First-principles data

| formula | space group | method | remark | result | expt. |
|---|---|---|---|---|---|
| NaH2N | No. 113 | PET-OMat-S+D3(BJ) (machine-learned potential) | without LO-TO splitting | highest phonon wavenumber at q = 0 (without LO–TO splitting) 3303 cm⁻¹ | NaH2N (Fddd): highest zone-centre phonon = 3258 cm⁻¹ (powder, 295 K, Raman spectroscopy) |
| Ga3Al3P2Bi4 | No. 156 | revM06 | doubtful | calculated band gap 0.16 eV | - |
| Ir2Ti2La | No. 139 | DFT (PBEsol) | - | resistivity ρ at 300 K 39.7 μΩ·cm | - |
| In2Ga4N4SbP | No. 8 | hybrid DFT (HSE06) | - | calculated band gap 0.00 eV | - |